Simulation summary

formula	space group	case	theory	remark	result	experiment
In2AlP3	P3m1	lattice parameters set to In2GaP3 values	PBEsol	-	avg. NN distance rNN 2.448 Å; average of the 4 shortest interatomic distances from the Al site 2.419 Å	-
wurtzite cadmium sulphide	P63mc	-	HSEsol	-	computed direct band gap 2.014 eV	band gap = 2.4 eV (bulk)
Hg3S2Se	P-3m1	-	MS2	doubtful: it includes the strain energy of another functional's geometry	ΔHf 0.01 eV per atom	-
PbRu2NbO6	P4/mmm	-	PBEsol	doubtful	net spin moment 0.00 Bohr magnetons per atom	-
ordered PbZr0.5Ti0.5O3	P4/mmm	-	PBEsol	-	lowest optical phonon frequency at Γ (imaginary shown as negative) -252.4 cm-1; direction-averaged optical dielectric constant 7.689; isotropically averaged refractive index n(λ → ∞) 2.773; refractive index difference ne − no -0.004	PbZr0.5Ti0.5O3 (alloy, P4mm): refractive index = 2.54 (film, ellipsometry at 633 nm); PbZr0.5Ti0.5O3 (perovskite, P4mm): electronic permittivity = 5.64 (film, spectroscopic ellipsometry)
MgHg4S5	I-4	-	r²SCAN	-	atomic volume 25.4 Å³ per atom	-
ordered In0.75Ga0.25Se	P3m1	+0.75% uniaxial deformation along [1-100]	PBE+D3(BJ)	-	mean strain normal to the load axis -0.183 %	-
Y2CaSe4	Fd-3m	-	PBEsol	-	ΔHf -1.87 eV per atom	-
Hf5Si3	P63/mcm	-	WC	-	DOS within ~0.4 eV of EF 0.497 states/eV per atom	-
Pb2ZrSnO6	P4mm	-	PBEsol	-	computed VBM–CBM gap 2.26 eV	-
wurtzite indium arsenide	-	-	PBE	-	atomic volume 29.4 Å³ per atom	InAs (F-43m): volume = 27.79 Å³/atom (diffraction)
cubic CaRuO3	Pm-3m	-	rSCAN	doubtful: the run may have ended in a false, metastable or unconverged electronic or spin state	net spin moment 0.00 Bohr magnetons per atom	-
TiVO3	R-3	biaxial ε∥ = +1%, (11-20) plane	PBE	-	net spin moment 0.00 Bohr magnetons per atom	-
CuZn3Sn2	Pmm2	biaxial ε∥ = +1%, (100) plane	LDA	doubtful	total energy per atom referenced to zero strain 1.951 meV per atom	-
ordered Ga0.5Al0.5N	P3m1	lattice parameters set to InAlN2 values	PBEsol	-	lowest optical phonon frequency at Γ (imaginary shown as negative) 180.7 cm-1; direction-averaged optical dielectric constant 5.977; isotropically averaged refractive index n(λ → ∞) 2.445	Ga0.5Al0.5N (alloy, P63mc): electronic permittivity = 4.4 (film, in the basal plane, infrared ellipsometry)
VAsBr	Cmmm	4 GPa	HSE03	-	computed VBM–CBM gap 0.00 eV	-
Ba2TiSnO6	P4/mmm	+1.2% uniaxial deformation along [001]	PBE	-	mean strain normal to the load axis -0.302 %	-
TiFeSb	F-43m	-	LDA	-	net spin moment 0.21 Bohr magnetons per atom	-
marcasite-type ruthenium diarsenide	Pnnm	+1% uniaxial deformation along [010]	PBEsol	-	maximum distance from Ru to its first-shell neighbors 2.470 Å	-
CuF2	P42/mnm	-	PBEsol	-	DOS within ~0.2 eV of EF 0.420 states/eV per atom; spin polarisation of the electronic states near the Fermi level -97.84 %; highest spin moment of any atom 0.732 μ_B	CuF2 (monoclinic distorted rutile, P21/c): ordered moment = 0.75 μB (for Cu, neutron powder diffraction)
antiperovskite La3InN	-	-	PET-OMat-S (machine-learned potential)	-	atomic volume 27.2 Å³ per atom	volume = 26.96 Å³/atom (diffraction)
ordered Si0.5Ge0.5	Pmm2	biaxial ε∥ = -1.5%, (001) plane	r²SCAN	without LO-TO splitting	highest optical phonon frequency at Γ 488 cm-1	Si0.5Ge0.5 (diamond-type random alloy, Fd-3m): highest zone-centre phonon = 490 cm⁻¹ (film, 300 K, Raman scattering)
ordered Sn0.75Si0.25O2	Cmmm	10 GPa	PBE	-	CBM effective mass 0.23 m0	-
Ba5V4AgO15	R-3m	-	PBE+U	-	net spin moment 0.04 Bohr magnetons per atom	-
Mg2GaVP4	I-4	-	PET-OMAD-S (machine-learned potential)	-	GH 17.10 GPa; Hill-averaged Young's modulus 47.30 GPa; elastic stiffness coefficient c11 89.35 GPa; elastic stiffness coefficient c12 60.27 GPa; elastic stiffness coefficient c13 57.86 GPa; elastic stiffness coefficient c33 79.41 GPa	-
YZnGaO4	R3m	+1.6% (10-10) biaxial strain, out-of-plane dimension fixed	SevenNet-0 (machine-learned potential)	-	total energy per atom referenced to zero strain 6.511 meV per atom; mean in-plane normal stress in the tension-positive convention 4.907 GPa	-
rhombohedral perovskite BiAlO3	-	biaxial ε∥ = -0.75%, (0001) plane	r2SCAN+D4	-	CBM effective mass 0.37 m0	-
titanium orthosilicate	Cmmm	biaxial ε∥ = -1%, (001) plane	PBE	doubtful	static εr 134.4	Ti0.5Si0.5O2 (alloy): static permittivity = 23 (sol-gel film calcined at 600 C, 0.5 kHz to 13 MHz, approximate)
4H-copper	-	+1% uniaxial deformation along [11-20]	EAM (force field)	-	atomic volume 12.1 Å³ per atom	unstrained Cu (Fm-3m): volume = 11.81 Å³/atom (diffraction)
fluorite-type magnesium fluoride	-	-	PBEsol	-	GH 36.68 GPa; Hill-averaged Young's modulus 99.40 GPa; elastic stiffness coefficient c11 281.8 GPa; elastic stiffness coefficient c12 30.26 GPa; VRH Poisson's ratio 0.355	MgF2 (P42/mnm): shear modulus = 53.9 GPa, Young's modulus = 137 GPa, Poisson's ratio = 0.28 (298 K)
LaAl6	Pm-3m	-	LDA	doubtful: the cell is unstable against strain in DFT	elastic stiffness coefficient c11 97.37 GPa; elastic stiffness coefficient c12 13.55 GPa; elastic stiffness coefficient c44 -22.77 GPa	-
AuPtAl4	Cccm	-	PBEsol	-	DOS within ~0.4 eV of EF 0.389 states/eV per atom	-